crystal, space group, case, theory, remark, result, experiment
Hf2ZrS5Te, Cm, "sheet, number of layers: 1", LDA, -, density of states within about 0.2 eV of the Fermi energy 0.122 states/eV per atom, -
PdIn4, Ccce, -, MACE-MPA-0 (machine-learned potential), -, heat of formation -0.21 eV per atom, -
Cd3ZnTeSSe2, Cm, -, LDA, -, "theoretical density 5.682 g/cc; avg. NN distance rNN 2.467 Å; a-axis lattice constant 8.418 Å; length of lattice vector b 8.400 Å; cell parameter along the c axis 5.953 Å; ∠(a, c) of the conventional cell 90.61 degrees", -
Li3As, Pm-3m, "(111) surface, 11.4 Å film", PBEsol, -, surface energy per unit area 0.53 J/m^2, -
CdO, F-43m, "(110) surface, 10.9 Å thick layer", HSE06, -, electron affinity 5.06 eV, -
NaYS2, R-3m, "neutral sulfur interstitial, 28 atoms per supercell", r²SCAN, -, maximum atomic displacement in the host lattice 1.062 Å, -
TaN, -, "(10-10) film, thickness t ≈ 8 Å", PBEsol, -, a-axis lattice constant 2.895 Å; length of lattice vector b 5.174 Å; avg. NN distance rNN 2.076 Å; thickness d from the bottommost to the topmost atom 5.601 Å, -
GeSiO4, Cmmm, "(100) surface, 12.1 Å film", HSE06@PBE, -, theoretical minimum direct energy gap 4.871 eV, -
ordered InTe0.25Se0.5S0.25, P3m1, "zinc substitutional on indium (site 2 of 4), 1 of 16 replaced", PBE+D3(BJ), -, theoretical maximum gap around the Fermi energy 0.207 eV; theoretical occupied-unoccupied gap 0.000 eV, -
SnSiO4, P-421m, "(100) surface, 4.5 Å film", SevenNet-0 (machine-learned potential), -, surface energy per unit area 0.27 J/m^2, -
ordered Cs0.5Rb0.5BiF4, P2/m, -, SevenNet-0 (machine-learned potential), -, atomic volume 19.6 Å^3/atom, -
fluorite CdF2, Fm-3m, "(110) surface, 9.4 Å thick layer", PBE, -, electron affinity 4.35 eV, "CdF2 (fluorite, Fm-3m): electron affinity 4 eV (single crystal, photoemission yield)"
zinc-blende GaSb, -, "(110) surface, 13.0 Å thick layer", r²SCAN, -, surface energy per unit area 0.57 J/m^2, -
Li2NbBiO6, R-3, "(11-20) surface, 10.4 Å thick layer", HSE06@PBE, -, electron affinity 6.00 eV, -
Ge4Si3C, P3m1, "(11-20) surface, 5.6 Å thick layer", r²SCAN, -, avg. NN distance rNN 2.223 Å; slab thickness d between the centres of the outermost atoms 4.654 Å; minimum interatomic distance 1.585 Å, -
CoCu, P-6m2, -, PBE, -, heat of formation 0.15 eV per atom, -
hexagonal ZnTe, P6_3mc, "(10-10) surface, 11.3 Å thick layer", HSE06@PBE, -, ionisation energy 5.70 eV, ZnTe (F-43m): ionisation energy 5.79 eV
rock-salt RbH, Fm-3m, "(110) surface, 6.3 Å thick layer", PBEsol, -, ionisation energy 3.06 eV, -
ordered ZnSn0.5Si0.25Ge0.25N2, P1, -, PET-MAD-S 1.6 (machine-learned potential), -, atomic volume 12.1 Å^3/atom, -
orthorhombic MgSiN2, -, "(010) surface, 16.2 Å thick layer", HSE06@PBE, -, ionisation energy 6.41 eV, -
WMo3N2, Pmm2, -, LDA, -, density of states within about 0.4 eV of the Fermi energy 0.611 states/eV per atom, -
MgSn3O4, Pmm2, "neutral missing tin atom (site 1 of 2), 32-atom supercell, elemental reference states", PBEsol+D3(BJ), doubtful: it includes the strain energy of another functional's geometry, ΔEf 3.71 eV, -
ordered Nb0.5Ta0.5MoS4, P-6m2, -, LDA, -, density of states within about 0.4 eV of the Fermi energy 0.348 states/eV per atom, -
BaSr2Sc2S6, I4mm, -, PET-MAD-S 1.6 (machine-learned potential), -, bulk elastic modulus 53 GPa, -
ordered Cd0.5Zn0.5Te, P3m1, "(11-20) surface, 4.5 Å thick layer", HSE06@PBE, -, theoretical minimum direct energy gap 3.144 eV, -
BiSbSe2Te, C2/m, -, SevenNet-0+D3(BJ) (machine-learned potential), -, atomic volume 28.9 Å^3/atom, -
AlPS4, I-4, "germanium substitutional on phosphorus, Ge doping level: 20%", r2SCAN0, doubtful, net magnetic moment of the simulation cell (spin only) 0.500 μB; largest atomic spin magnetic moment 0.074 μB, -
InAl2P2As, P3m1, "(11-20) surface, 4.0 Å thick layer", PBE0@PBE, -, theoretical bandgap energy 3.41 eV, -
2H-GaP, -, "(10-10) surface, 13.4 Å thick layer", HSE06@PBE, -, theoretical bandgap energy 2.07 eV, "GaP (wurtzite, P63mc): band gap 2.13 eV (nanostructure, 4 K)"
TiVSi4, F222, -, MACE-MPA-0 (machine-learned potential), -, atomic volume 13.2 Å^3/atom, -
ordered AlP0.25Sb0.25As0.5, Cm, -, GW (G0W0 from PBEsol), -, theoretical bandgap energy 1.56 eV, -
α-KBH4, F-43m, "(110) surface, 9.4 Å thick layer", MACE-MPA-0 (machine-learned potential), -, surface energy per unit area 0.31 J/m^2, -